First-principles data

1. Ag2BiGeO5 in P-1: r2SCAN+rVV10 heat of formation -1.07 eV per atom
2. CrMoF7 in C2: r2SCAN+U+rVV10 magnetic moment 0.00 μB per atom
3. La3Rh2Pt in C2/c: r²SCAN magnetic moment 0.00 μB per atom
4. VCo7 in P-6m2: r²SCAN largest atomic magnetic moment 1.93 μB, magnetic polarization J 1.21 T, absolute value of the spin polarization at E_F 59 %
5. FeOsO4 in P-42_1m: r²SCAN G-modulus 95 GPa, Young's modulus E 250 GPa
6. Na3CdBiO in Cmcm, (130) surface: r2SCAN+rVV10 VBM depth below vacuum 2.56 eV
7. YHf3N5 in C2/m: r²SCAN cell volume per atom 12.6 Å³ per atom
8. Sr2Ca3O5 in C2/m: r²SCAN heat of formation -3.09 eV per atom
9. AuZn in P31m: r²SCAN bulk modulus 134 GPa [measured: AuZn (Pm-3m): bulk modulus = 138.4 GPa (single crystal, from measured elastic constants)]
10. Fe4AlGeSi4 in Pmma, treated as non-magnetic: r²SCAN heat of formation -0.18 eV per atom
11. NiCr2O4 in Imma: r2SCAN+U (remark: the magnetic order is undecided) magnetic polarization J 0.00 T, energetic preference for ferromagnetism over the lowest-lying alternative ordering -50 meV per magnetic atom [measured: NiCr2O4 (spinel, Fd-3m): saturation moment per atom = 0.0471 μB]
12. Ni4V4SbTe7 in Pm: r2SCAN+rVV10 largest atomic magnetic moment 1.74 μB, magnetic polarization J 0.00 T, absolute value of the spin polarization at E_F 0.00 %, energetic preference for ferromagnetism over the lowest-lying alternative ordering -65 meV per magnetic atom
13. Li3Co4Ni3Ga8 in Cmmm: r²SCAN bulk modulus 118 GPa
14. Ba2OsO3N in Immm: r²SCAN (remark: the magnetic order is undecided) largest atomic magnetic moment 0.06 μB, magnetic polarization J 0.02 T, absolute value of the spin polarization at E_F 6 %, energetic preference for ferromagnetism over the lowest-lying alternative ordering 0.0 meV per magnetic atom
15. Nb2MoZn6 in P3m1: r²SCAN volumetric mass density 8.66 g/cm^3, energy relative to competing phases -5 meV/atom, E_coh 3.22 eV per atom, Fermi-level density of states 0.30 per eV per atom
16. MgCd2Te3 in Cmc21: HSE06 magnetic moment 0.00 μB per atom
17. CsCoFeO4 in Pna2_1: HSE06 computed direct gap E_g^dir 2.58 eV, volumetric mass density 4.00 g/cm^3, energy relative to competing phases 33 meV/atom
18. Sc2TcO5 in C2/c: r²SCAN largest atomic magnetic moment 1.69 μB, magnetic polarization J 0.00 T, energetic preference for ferromagnetism over the lowest-lying alternative ordering -22.7 meV per magnetic atom
19. Zr3FeB4 in Pmmm: r²SCAN heat of formation -0.76 eV per atom
20. TiNb4Se8 in P6_3/mmc, double counting: fixed, bands: r2scan, kelvin: 600: r2SCAN+DMFT at 600 K with a fixed double counting, paramagnetic DMFT gap in the paramagnetic phase 0.0 eV, m*/m_band (DMFT) 1.42, γ_DMFT per f.u. 10.1 mJ/(mol K²), largest dynamically screened local magnetic moment along a single axis in the paramagnetic phase (DMFT) 0.46 μB, largest DMFT instantaneous on-site magnetic moment (z component) 1.67 μB
21. Mn4C3N in P-43m: r²SCAN magnetic moment 1.12 μB per atom
22. Ti5Cu8Zn3 in Pm-3m: r²SCAN heat of formation -0.12 eV per atom
23. AlV2O4 in I41md: HSE06 HSE06 mean altermagnetic band splitting 0.079 eV
24. Mn2FeAl in Imm2: r²SCAN G-modulus 77 GPa, Young's modulus E 186 GPa